Computed values

strontium tin selenide (SrSn₂Se₄) (Fdd2, #43) | DFT-LDA (remark: it relaxed far from the starting structure) | lattice constant a 20.519 angstrom | b-axis length 20.703 angstrom | unit cell dimension c 14.583 angstrom [expt.: a = 21.892, b = 21.893, c = 13.547 Å (293 K, diffraction, on the paper's own axes)]
dolomite calcium magnesium carbonate | vdW-DF3-opt2 | lattice constant a 4.822 angstrom | unit cell dimension c 15.861 angstrom [expt.: a = 4.808, c = 16.01 Å (dolomite, 299 K, X-ray diffraction)]